First-principles data

compound	symmetry	case	method	remark	result	experimental value
LuAuSn	F-43m	-	vdW-DF-C09	doubtful: it includes the strain energy of another functional's geometry	formation enthalpy -0.8 eV per atom	-
L12 Cu3Ag	Pm-3m	-	r2SCAN meta-GGA	-	crystallographic density Dx 9.578 g cm⁻³; mean NN distance 2.635 Å; mean bond length at the Ag site for 12-fold coordination 2.635 Å; mean bond length at the Cu site for 12-fold coordination 2.635 Å	-
PrAu2Al2	P4/nmm	(100) surface, 4.4 Å film	DFT (PBEsol)	doubtful	DOS within ~0.2 eV of EF 1.828 states/eV per atom	-
Pd2GeSi	Pmn21	(100) surface, 8.7 Å film	DFT (PBE)	-	surface formation energy 1.2 J m⁻²	-
antiperovskite PbCa3O	-	substitutional cadmium impurity at the lead site (CdPb), 1 in 8	r2SCAN meta-GGA	doubtful: the moment doesn't fit the electron count, so bands are partly filled on this k-mesh	computed gap between the highest occupied and lowest unoccupied levels 0.000 eV	-
AlGa2PAs2(0 1 0) slab	No. 44	4.0 Å film	DFT (PBE)	-	mean NN distance 2.370 Å; z_max − z_min of the slab's atomic positions 3.330 Å; minimum distance between any two atoms 2.298 Å	-
rock salt YN	No. 225	-	r2SCAN+SOC	-	atomic volume 15 Å³ per atom	volume = 14.50 Å³/atom (diffraction)
Au-Cu compound Au2Cu5	No. 12	(1 0 0) facet, 13.1 Å film	DFT (PBE)	doubtful: it includes the strain energy of another functional's geometry	surface formation energy 1.4 J m⁻²	-
ordered Mg0.5Zn0.5O	No. 141	-	DFT-LDA	doubtful: it includes the strain energy of another functional's geometry	formation enthalpy -2.2 eV per atom	-
beta-MoSi2(0001) slab	-	4.4 Å film	HSE06 hybrid DFT	-	E_vac − EF 4.2 eV	MoSi2 (I4/mmm): work function = 4.73 eV
ScInN2	P4/mmm	(110) surface, 9.1 Å film	DFT (PBE)	-	ionisation energy 3.8 eV	-
NiCuAl2	P4/mmm	-	r2SCAN meta-GGA	-	DOS within ~0.2 eV of EF 0.215 states/eV per atom	-
Ta2BP	No. 166	-	r2SCAN+D3(BJ)	-	DOS within ~0.4 eV of EF 0.355 states/eV per atom	-
ordered TaAs0.5P0.5	No. 44	-	PET-OMAD-S (machine-learned potential)	-	formation enthalpy -0.8 eV per atom	-
Co2ZrSi2	I4/mmm	-	DFT (PBEsol)	-	DOS within ~0.2 eV of EF 0.494 states/eV per atom	-
SnSi2Ge3(11-20) slab	No. 156	8.1 Å film, hydrogen-capped	DFT (PBEsol)	-	ionisation energy 4.5 eV	-